DFT results

When Dy-124 (Ba2DyCu4O8) is calculated with r²SCAN, the unscreened plasma frequency is 2.38 eV, the r.m.s. Fermi speed is 4.45 ×10⁵ m/s, the resistivity–mean free path product (ρλ) is 40.0 ×10⁻¹⁶ Ω m², the min. plasma freq. is 0.53 eV, the ωp,max is 3.95 eV and the electrical resistivity times electron mean free path (ρ·λ) for transport along the best axis is 15.1 ×10⁻¹⁶ Ω m². We ran r²SCAN on HfPt6In in No. 123 and found that its mean atoms-in-molecules (AIM) basin volume for Hf is 11.2 Å^3, its mean atoms-in-molecules (AIM) basin volume for Pt is 17.5 Å^3 and its mean atoms-in-molecules (AIM) basin volume for In is 13.1 Å^3. We ran r2SCAN+rVV10 on Ba2CaPt4Bi3 in No. 115 and found that its Vzz(Ba) is -2.85 ×10²¹ V/m², its Ba quadrupolar asymmetry parameter ηQ is 0.82, its absolute value of eQV_zz/h at the barium nucleus is 16.3 MHz, its highest nuclear quadrupole resonance frequency of barium is 9.01 MHz, its Vzz(Ca) is 2.99 ×10²¹ V/m² and its Ca quadrupolar asymmetry parameter ηQ is 0.00. When Ti4MoC5 in R-3m is calculated with r²SCAN, the mean atoms-in-molecules (AIM) basin volume for Ti is 7.8 Å^3, the mean atoms-in-molecules (AIM) basin volume for Mo is 10.9 Å^3 and the mean atoms-in-molecules (AIM) basin volume for C is 11.9 Å^3. When Ba5Al4Bi5 in No. 104 is calculated with r2SCAN+rVV10, the density of states at the Fermi level with spin-orbit coupling is 0.43 per eV per atom. We ran r²SCAN on NiRhZnGa in No. 216 and found that its Ni 3d projected DOS at the Fermi level (states/eV per Ni atom) is 0.74, its Rh 4d projected DOS at the Fermi level (states/eV per Rh atom) is 0.64, its Zn 3d projected DOS at the Fermi level (states/eV per Zn atom) is 0.010, its Ga 4s projected DOS at the Fermi level (states/eV per Ga atom) is 0.030 and its Ga 4p projected DOS at the Fermi level (states/eV per Ga atom) is 0.39. We ran r2SCAN+rVV10 on C28H12F2I2N4S12 in P-1 and found that its Vzz(I) is 129 ×10²¹ V/m², its I quadrupolar asymmetry parameter ηQ is 0.04, its absolute value of eQV_zz/h at the iodine nucleus is 2152 MHz, its highest nuclear quadrupole resonance frequency of iodine is 645 MHz, its Vzz(F) is 27.5 ×10²¹ V/m² and its F quadrupolar asymmetry parameter ηQ is 0.14. We ran r2SCAN+rVV10 on Ba4NTe2 in No. 139 and found that its Vzz(N) is 1.73 ×10²¹ V/m², its N quadrupolar asymmetry parameter ηQ is 0.00, its absolute value of eQV_zz/h at the nitrogen nucleus is 0.857 MHz, its highest nuclear quadrupole resonance frequency of nitrogen is 0.643 MHz, its Vzz(Te) is -7.72 ×10²¹ V/m² and its Te quadrupolar asymmetry parameter ηQ is 0.00. We ran r²SCAN on FeCo in P-3m1 and found that its average volume per atom is 11.4 Å3/atom. When FeCo (Pm-3m) is measured, the volume is 11.66 Å³/atom (diffraction). We ran r2SCAN+rVV10 on Cs3BaCd2Cl9 in No. 164 and found that its energy above the ground-state hull is 46 meV per atom, its cohesive energy Ec is 3.39 eV atom⁻¹ and its density is 3.70 g/cm³. When La6Sb3As2Te in No. 12 is calculated with r2SCAN+rVV10, the B0 is 63 GPa. When ZrSnS4 in No. 31 is calculated with r2SCAN+rVV10, the mean atoms-in-molecules (AIM) basin volume for Zr is 12.3 Å^3, the mean atoms-in-molecules (AIM) basin volume for Sn is 14.4 Å^3 and the mean atoms-in-molecules (AIM) basin volume for S is 28.2 Å^3. We ran r²SCAN on Y6C2Se3S in C2/m and found that its imaginary part of the interband dielectric function at 0.5 eV is 18, its imaginary part of the interband dielectric function at 0.75 eV is 9.2, its imaginary part of the interband dielectric function at 1 eV is 5.0, its imaginary part of the interband dielectric function at 1.25 eV is 2.8, its imaginary part of the interband dielectric function at 1.5 eV is 2.1 and its imaginary part of the interband dielectric function at 2 eV is 4.6. We ran HSE on CeNiBeP2 in I-4m2 and found that its calculated band-gap energy is 0.00 eV. We ran HSE on Ba3CeVS6 in No. 167 and found that its calculated minimum direct band gap is 1.52 eV. When CaAgZn4 in No. 216 is calculated with r²SCAN, the average volume per atom is 17.0 Å3/atom.